With GFN1-xTB (tight binding), we obtain for BAl3As4 (space group No. 38) a mean atomic volume of 19.5 Å³/atom.
Measurements on unstrained FeTe2 (Pnnm) find a volume of 21.44 Å³/atom (diffraction). Calculations on orthorhombic iron ditelluride (under uniaxial strain of +1% in the [010] direction) with PET-OMat-S (machine-learned potential) yield a mean atomic volume of 21.4 Å³/atom.
In the lab, SiO2 (Fd-3m) shows a volume of 15.04 Å³/atom (diffraction). Calculations on ideal β-cristobalite silica with DFT-PBEsol yield a mean atomic volume of 17.1 Å³/atom.
Calculations on SbB5N6 (space group No. 156) with r2SCAN+D3(BJ)-ATM+SOC yield a mean atomic volume of 10.9 Å³/atom.
With DFT-PBE, we obtain for SnWO5 (space group I4mm) a mean atomic volume of 19.1 Å³/atom.
Calculations on TiGe3O8 (space group No. 12) (+2% (010) biaxial strain) with PET-OMAD-S+D3(BJ) (machine-learned potential) yield a mean atomic volume of 9.8 Å³/atom.
Calculations on Hg4TeSe3 (space group P-43m) (+2% biaxial strain in the (001) plane) with PET-OMat-S (machine-learned potential) yield a mean atomic volume of 32.7 Å³/atom.
Calculations on Cu2ZnSnS3Se (space group P1) (+1.2% uniaxial strain along [010]) with PET-MAD-S 1.6 (machine-learned potential) yield a mean atomic volume of 20.7 Å³/atom.
Calculations on TlGaPAs (space group No. 160) with DFT-PBEsol yield a mean atomic volume of 24.8 Å³/atom.
With DFT-PBEsol, we obtain for CoPdSi2 (space group P21) (+1% biaxial strain in the (100) plane) a mean atomic volume of 12.3 Å³/atom.
Experimentally, Mg2SiO4 (Pnma) at ambient pressure has a volume of 10.36 Å³/atom (295 K, diffraction). With DFT-PBE, we obtain for forsterite (Mg2SiO4) (space group Pnma) (at 7.5 GPa) a mean atomic volume of 10.1 Å³/atom.
With DFT-r2SCAN, we obtain for KCo2As2 (space group No. 139) a mean atomic volume of 19.1 Å³/atom.